Computed values

Stillinger-Weber (force field) predicts that Cd6S3Se2Te (P-4m2, #115) has a B_0 of 55 GPa. DFT (r2SCAN) predicts that Ba2GaO3Cl (P4/nmm) has a conduction-band effective mass of 0.39 m0. DFT (r2SCAN) predicts that YAgS2 (P-421m) has a computed direct gap E_g,dir of 1.630 eV. PET-OMAD-S (machine-learned potential) gives tetragonal zircon BiVO4 (I41/amd) (+2.25% biaxial strain in the (001) plane) (remark: without LO-TO splitting) a highest Γ-point phonon frequency of 830 cm^-1. In the lab, unstrained BiVO4 (I41/amd) shows a highest zone-centre phonon of 858 cm⁻¹ (Raman).